Calculated properties

With LDA, we obtain for a 2D sheet of monoclinic ordered InSe0.75S0.25 [Cm] (N = 2 layers) (remark: doubtful) an electron affinity of 4.84 eV. With PBEsol, we obtain for Ge incorporated on the Ga sublattice in trigonal SrGaAl2As [P3m1] (1 out of 6) a substitution energy of -0.54 eV. Calculations on monoclinic HfGe2Si3N8 [Pm] with PBE (remark: doubtful: it includes the strain energy of another functional's geometry) yield an energy of formation of -0.67 eV per atom. With r2SCAN, we obtain for a (10-10)-oriented surface of hexagonal YRe2 [P6_3/mmc] (thickness t = 14.1 Å) a work function of 3.18 eV. Calculations on a (11-20)-oriented surface of hexagonal Al2CO [P-6m2] (thickness t = 3.5 Å) with PBEsol yield an ionization potential of 5.54 eV. With PBEsol+D3, we obtain for tetragonal Zn2SO [P-4m2] a volume of 15.0 Å³ per atom. With HSE06@PBE, we obtain for cubic ordered Al0.75Ga0.25N [Pm-3m] a calculated widest gap near the Fermi level of 3.132 eV and a calculated gap between filled and empty levels of 3.132 eV. Experiment gives Al0.75Ga0.25N (alloy, wurtzite, P63mc) a band gap of 5.25 eV (film, 300 K, deep-UV photoluminescence). Calculations on a sheet of SnGeSSe [Pmc21] (4 layers) with LDA (remark: doubtful) yield an electron affinity of 4.46 eV. With HSE06, we obtain for a sheet of Bi4Sb2Te9 an ionization potential of 5.55 eV. Calculations on a (0001)-oriented surface of hexagonal NaMo3Se3 [P6_3/m] (thickness t = 11.2 Å) with PBE (remark: doubtful: it includes the strain energy of another functional's geometry) yield a surface energy of 0.92 J/m². With r2SCAN, we obtain for a neutral In vacancy in tetragonal ordered In0.25Ga0.5Al0.25As [P-4m2] (64-site supercell) a mean outward shift of the defect site's first shell of neighbours of -0.329 Å and a largest shift of a host atom of 0.369 Å. With PBE, we obtain for orthorhombic Nb4Zn2AgAl6Si3 [Pmm2] a calculated band gap of 0.00 eV.